alpha-LaC2: calculated and measured properties

Superconducting temperature. Calculations give 1.2 K with r2SCAN, 1.5 K with r2SCAN, by Allen and Dynes formula and 1.5 K with r2SCAN, by McMillan's formula. Experiment gives 1.66 K (tI6 (CaC2 type)), 1.6 K and 1.61 K.

Lattice constant c. Calculations give 6.572 Å with r2SCAN, 6.562 Å with rev-vdW-DF2, 6.529 Å with PBEsol, 6.547 Å with vdW-DF-cx, 6.545 Å with PBE0, 6.566 Å with r2SCAN+rVV10, 6.574 Å with PBE, 6.495 Å with LDA, 6.547 Å with HSE06, 6.589 Å with B3LYP, 6.562 Å with SCAN, 6.563 Å with r2SCANh, 6.535 Å with revPBE+D3 and 6.672 Å with vdW-DF2. Measurements give 6.574 Å (tetragonal CaC2-type, powder XRD) and 6.58 Å (C11_a).

Bulk modulus. Calculations give 97 GPa with r2SCAN, 100 GPa with r2SCAN+rVV10, 100.9 GPa with PBE+D3(BJ), 102 GPa with PBEsol, 89.96 GPa with PET-OMat-S (machine-learned potential) and 91.63 GPa with PBE. In the lab it is 76.3 GPa (tetragonal CaC2-type, 300 K, synchrotron powder XRD in diamond anvil cell).